Simulation summary

compound & symmetry & system & theory & remark & volume [Å³ per atom] & experiment \\
\hline
B2 ZrRu & Pm-3m & - & DFT (PBEsol) & - & 16.9 & volume = 17.16 Å³/atom (diffraction) \\
nevskite (bismuth monoselenide) & P-3m1 & -0.5% biaxial strain in the (0001) plane & GFN1-xTB (tight binding) & - & 26.6 & unstrained BiSe (Fm-3m): volume = 26.87 Å³/atom (diffraction) \\
Ba2Nb2O12SrZr2 & R-3m & - & SevenNet-0+D3(BJ) (machine-learned potential) & - & 14.7 & - \\
Mo3N4W & P2/m & - & PET-MAD-S 1.6 (machine-learned potential) & doubtful: the cells may differ in a second way, such as a distortion that only some of them made, so their differences needn't come from the stated change & 10.0 & - \\
CO6Sn2 & C222 & at 3 GPa & DFT (PBE) & - & 16.0 & - \\
B1 cadmium selenide & - & - & DFT (PBEsol) & - & 22.3 & CdSe (P63mc): volume = 28.05 Å³/atom (diffraction) \\
KO6Sn2Y & P4/mmm & - & DFT (PBE) & - & 13.8 & - \\
GeSi7W4 & Amm2 & at 4 GPa & r2SCAN meta-GGA & - & 13.4 & - \\
GeSi3O8 & Cmmm & +1% biaxial strain in the (001) plane & rigid-ion Morse (force field) & - & 8.7 & - \\
ZrWN2 & R-3m & at 10 GPa & r2SCAN meta-GGA & - & 10.7 & - \\
O6SnSr2Zr & P4/mmm & at 3 GPa & CHGNet 0.3.0+D3(BJ) (machine-learned potential) & - & 13.9 & - \\
AgW & Pm-3m & at 2 GPa & DFT (PBE) & - & 16.4 & - \\